Computed values

Calculations on CO2 (#62) (at a pressure of 4 GPa) with r2SCAN+D3(BJ) yield a cell volume per atom of 11.3 Å³ per atom. Measurements on CO2 (Pa-3) at ambient pressure find a volume of 14.82 Å³/atom (150 K, diffraction).
Calculations on Sc4PdPt2Ga (#166) (-0.75% strain applied along the [0001] axis) with HSE06 yield a cell volume per atom of 18.0 Å³ per atom.
Calculations on Ca2IrNi3P4 (#115) (at a pressure of 16 GPa) with HSE06 yield a cell volume per atom of 13.3 Å³ per atom.
With r2SCAN, we obtain for MgHg3S2Se2 (R3m) (+2% biaxial strain in the (0001) plane) a cell volume per atom of 27.6 Å³ per atom.
With PBEsol, we obtain for RuRh8 (#139) ((001) plane strained biaxially by +2%) a cell volume per atom of 13.8 Å³ per atom.
With PBEsol, we obtain for HgGeTeO6 (#149) a cell volume per atom of 12.4 Å³ per atom.
Calculations on MgV2B6 (#191) with r2SCAN yield a cell volume per atom of 8.2 Å³ per atom.
With PET-OMat-S (machine-learned potential), we obtain for In2BiTe (#123) a cell volume per atom of 31.5 Å³ per atom.
With PBEsol, we obtain for Ni2PdCuIn2 (#156) a cell volume per atom of 14.4 Å³ per atom.
Calculations on C2H6O6 (#14) (at a pressure of 1.5 GPa) with r2SCAN+D3(BJ) yield a cell volume per atom of 7.6 Å³ per atom. Experimentally, C2H6O6 (P21/c) at ambient pressure has a volume of 8.74 Å³/atom (100 K, diffraction).
With rev-vdW-DF2, we obtain for C8H6O4 (#2) (at a pressure of 2 GPa) a cell volume per atom of 8.5 Å³ per atom. As measured, C8H6O4 (P-1) at ambient pressure has a volume of 9.85 Å³/atom (298 K, diffraction).
Calculations on CoCd2 (#70) with PET-OMat-S (machine-learned potential) yield a cell volume per atom of 18.2 Å³ per atom.